DFT results

BaAlSi [P-6m2]; r2SCAN (remark: without LO-TO splitting); top zone-centre optical mode 417 1/cm
Ge$_3$Si$_3$N$_8$ [#9], (001) plane strained biaxially by +1.5%, remaining dimensions unchanged; r2SCAN; average electron effective mass 0.35 m₀
rocksalt NaCl; GW (G0W0 from PBE); calculated lowest direct bandgap 7.957 eV [measured: optical gap 7.9 eV (lowest absorption peak)]
Zn$_2$CdTe$_3$ [#156]; HSE06@PBE; calculated lowest direct bandgap 1.468 eV
GaInNSb [#25]; rev-vdW-DF2; volume 21.9 A^3/atom
TiPbLi$_2$O$_4$ [#119]; PBE; calculated lowest direct bandgap 1.457 eV
HfZr$_3$O$_8$ [#115], biaxially strained by +1% in the (001) plane; HSE06@PBE; calculated E$_{gap}$ 5.97 eV
Ge$_2$SbGaTe$_5$ [#156], biaxially strained by -1% in the (0001) plane; PBE+rVV10L; volume 28.1 A^3/atom